Simulation summary

Crystal  Space group  Method  Volume [Å³ per atom]  observed
LiBeAs  P4/nmm  DFT (r2SCAN)  14  volume = 14.57 Å³/atom (diffraction)